DFT results

GGA-PBEsol predicts that stishovite (SiO2) (P42/mnm) (+3% uniaxial strain along [100]) has a cell volume per atom of 8.0 A^3/atom. Measurements on unstrained SiO2 (P42/mnm) find a volume of 7.75 Å³/atom (diffraction). r²SCAN gives Hf3SnO8 (P-43m) a cell volume per atom of 11.1 A^3/atom.